First-principles data

With r2SCAN+rVV10+SOC, we obtain for monoclinic SbS2 in C2/m (under biaxial strain of +1% in the (001) plane) a volume of 23.6 Å³ per atom.

With DFT (PBEsol), we obtain for CuFeI4 in I-4 (remark: not the ground state) an E_form of -0.34 eV per atom.

With mBEEF, we obtain for cubic AuCo4Lu in F-43m an electron spin polarization in an energy window around EF of -78.23 % and a maximum site-projected spin moment of 1.683 Bohr magnetons.

Experimentally, unstrained TaNO (P21/c) has a highest zone-centre phonon of 835 cm⁻¹ (powder, Raman at ambient conditions). Calculations on beta-TaNO in P2_1/c ((001)-plane biaxial strain: +2%, cell clamped out of plane) with DFT (PBEsol) (remark: without LO-TO splitting) yield a maximum zone-center phonon frequency (no LO-TO splitting) of 779 1/cm.

With DFT (PBEsol), we obtain for HgBe3S2Se2 in Pmm2 (+1.6% biaxial strain in the (001) plane, other dimensions held) (remark: without LO-TO splitting) a maximum zone-center phonon frequency (no LO-TO splitting) of 573 1/cm.

With HSE06 hybrid DFT, we obtain for tetragonal Cr2Zr2Sc4ON in I4/mmm a computed bandgap energy of 0.00 eV.

Calculations on tetragonal GaMnSi in I4/mmm with SevenNet-0 (machine-learned potential) (remark: without LO-TO splitting) yield a maximum zone-center phonon frequency (no LO-TO splitting) of 328 1/cm.

With revTPSS, we obtain for tetragonal CuAuSrGe2 in I-4m2 a DOS near EF (about ±0.2 eV) of 0.306 states/eV per atom.

Calculations on Li5Br4F in R-3m with DFT-LDA yield a computed Eg (direct) of 4.147 eV.

Calculations on C11b PdTi2 (under biaxial strain of -4.5% in the (100) plane) with MS-B86bl yield a DOS near EF (about ±0.2 eV) of 0.775 states/eV per atom, an average Fermi velocity of 3.578 10⁵ m/s, an E(ε) − E(0) of 48.72 meV/atom and an average in-plane stress (tensile positive) of -9.460 GPa.

Calculations on tetragonal Sn2MgS2Se in I4/mmm (cell parameters taken from MgPb2S2Se) with DFT (PBEsol) yield a strong optical absorption onset E_onset at 10 μm⁻¹ of 1.445 eV, an optical reflectivity at a wavelength of 589 nm of 47.90 %, a refractive index n (λ = 589 nm) of 4.776, a 589 nm extinction coefficient of 1.817, a refractive index n (λ = 193 nm) of 1.478 and a 193 nm extinction coefficient of 1.995.

Calculations on monoclinic PbLi2Br4 in C2/m with TM (remark: doubtful: it relaxed to a cell whose proportions differ from the given one's by over 8%) yield an E_form of -1.42 eV per atom.